DFT results

With PBEsol, we obtain for substitutional indium on the titanium site in CaCl2-type titanium dioxide ((100)-oriented, in-plane biaxial strain of -1.2%, 1 of 8 sites doped) a lattice parameter along the a axis of 4.539 angstrom, a lattice parameter b of 4.769 angstrom, a cell length c of 2.907 angstrom, a mean distance between the dopant and its 6 nearest neighbours of 2.110 angstrom and a lattice volume change on a per-atom basis of 2.236 %.

Calculations on a (001)-cut slab of strontium sulfide (SrS) (~12 Å thick) with PBE yield a lattice parameter along the a axis of 4.285 angstrom, a mean nearest-neighbour (NN) spacing of 2.987 angstrom and a thickness between the outermost atoms of 9.082 angstrom.

With PBE, we obtain for CuP2 [P21/c] a lattice parameter along the a axis of 5.812 angstrom, a lattice parameter b of 4.832 angstrom, a cell length c of 7.551 angstrom, a mass per unit volume of 4.258 g/cc, a mean nearest-neighbour (NN) spacing of 2.230 angstrom and a β angle of the conventional unit cell of 112.6 °. As measured, it has a = 5.8, b = 4.806, c = 7.526 Å (X-ray diffraction, on the paper's own axes) and a density of 4.2 g/cm³.

Calculations on HfZrN2O [Cm] with r2SCAN yield a lattice parameter along the a axis of 13.69 angstrom, a lattice parameter b of 3.265 angstrom, a cell length c of 8.175 angstrom, a mass per unit volume of 8.707 g/cc, a mean nearest-neighbour (NN) spacing of 2.125 angstrom and a β angle of the conventional unit cell of 100.6 °.

Calculations on P substituting for Ge in GeSi3 [R3m] (under +1.5% of biaxial strain in the (0001) plane ({111} on the underlying cubic axes), 1 in 7) with PBEsol yield a lattice parameter along the a axis of 3.938 angstrom, a cell length c of 18.76 angstrom, a mean distance between the dopant and its 4 nearest neighbours of 2.351 angstrom and a lattice volume change on a per-atom basis of -0.895 %.

With PBEsol, we obtain for silver bismuth sulfide (AgBiS2) [R-3m] a lattice parameter along the a axis of 3.990 angstrom, a cell length c of 18.49 angstrom, a mass per unit volume of 7.446 g/cc, a mean nearest-neighbour (NN) spacing of 2.745 angstrom and a mean bond length at the S site for 6-fold coordination of 2.772 angstrom. Experiment gives it a = 4.07, c = 19.06 Å (β, matildite). Experiment gives AgBiS2 (phase not stated) a density of 7.02 g/cm³ (300 K, X-ray density).

Calculations on ZrSnSe4 (zirconium tin selenide) [P2/m] with PBE+D3(BJ) yield a lattice parameter along the a axis of 5.960 angstrom, a lattice parameter b of 3.775 angstrom and a cell length c of 6.712 angstrom.

With PBEsol, we obtain for Sc2YN3 (scandium yttrium nitride) [I4/mmm] a lattice parameter along the a axis of 3.274 angstrom, a cell length c of 13.79 angstrom, a mass per unit volume of 4.961 g/cc, a mean nearest-neighbour (NN) spacing of 2.215 angstrom and a minimum interatomic distance of 2.164 angstrom.

Calculations on substitutional zinc on the mercury site (next to 1 Se and 3 Te) in ordered HgSe0.5Te0.5 [R3m] (1 in every 14 substituted) with r2SCAN yield a lattice parameter along the a axis of 4.493 angstrom, a cell length c of 21.99 angstrom, a mean distance between the dopant and its 4 nearest neighbours of 2.593 angstrom and a lattice volume change on a per-atom basis of -1.683 %.

With PBEsol, we obtain for substitutional manganese on the titanium site in G-phase Ge7Ni16Ti6 (1 in every 6 substituted) a lattice parameter along the a axis of 11.24 angstrom, a mean distance between the dopant and its 17 nearest neighbours of 2.905 angstrom and a lattice volume change on a per-atom basis of -0.348 %.

Calculations on substitutional platinum on the copper site (4-fold site) in Cu4SnAs10 (copper tin arsenide) [R3m] (1 in every 8 substituted) with PBE yield a lattice parameter along the a axis of 7.946 angstrom, a cell length c of 19.50 angstrom, a mean distance between the dopant and its 4 nearest neighbours of 2.403 angstrom and a lattice volume change on a per-atom basis of 2.039 %.

Calculations on substitutional cadmium on the copper site (site 4 of 4) in Pd-Cu compound PdCu7 [Pmmm] (7.14% Cd substitution) with LDA yield a lattice parameter along the a axis of 2.629 angstrom, a lattice parameter b of 5.192 angstrom, a cell length c of 6.957 angstrom, a mean distance between the dopant and its 12 nearest neighbours of 2.634 angstrom and a lattice volume change on a per-atom basis of 3.937 %.